Computed values

With r2SCAN+rVV10, we obtain for Ca13Rh2 [P-1] a calculated band gap of 0.0 eV.

Calculations on La2C2Te [C2/c] with HSE06 yield a calculated band gap of 0.0 eV.

With HSE06+D3, we obtain for monoclinic Ge3Se2S [C2/m] a calculated band gap of 0.0 eV.

With HSEsol, we obtain for Rb8Na16Sb8TeSe31 [Cm] a calculated band gap of 2.4 eV.

With r2SCAN, we obtain for TlCaF3 [R3m] a calculated band gap of 5.0 eV.

In experiments on ZnTe (F-43m), the band gap is 2.3 eV (bulk). With HSE06, we obtain for ZnTe [F-43m] a calculated band gap of 2.2 eV.

With HSE06, we obtain for monoclinic BaMg2Ga2N4 [Cm] a calculated band gap of 3.2 eV.

As measured, Sr3Ti2O7 (I4/mmm) has a band gap of 3.14 eV (powder, UV-visible diffuse reflectance). With r2SCAN, we obtain for Ruddlesden–Popper Sr3Ti2O7 [I4/mmm] (no spin) a calculated band gap of 2.3 eV.

With r2SCAN+rVV10, we obtain for LuRhGe [Pnma] a calculated band gap of 0.0 eV.

As measured, GeO2 (rutile, P42/mnm) has a band gap of 4.68 eV. With QSGW, we obtain for alpha-cristobalite GeO2 [P4_12_12] a calculated band gap of 8.4 eV.

Calculations on CuPt-ordered Ga0.5Al0.5As with DD-RSH-CAM with spin-orbit coupling yield a calculated band gap of 1.9 eV.

Calculations on orthorhombic V3GeN [Cmcm] with PBEsol yield a calculated band gap of 0.0 eV.

With DD-r2SCANH with spin-orbit coupling, we obtain for rhombohedral Sn2O3 [R-3] a calculated band gap of 3.9 eV.

Calculations on monoclinic InSb2S4I [C2/m] with HSE06+D3 yield a calculated band gap of 2.0 eV.

With DD-r2SCANH with spin-orbit coupling, we obtain for Na3SbSe3 [P213] a calculated band gap of 3.1 eV.

With r2SCAN, we obtain for triclinic Na6ScNb3Si6O24 [P1] a calculated band gap of 3.6 eV.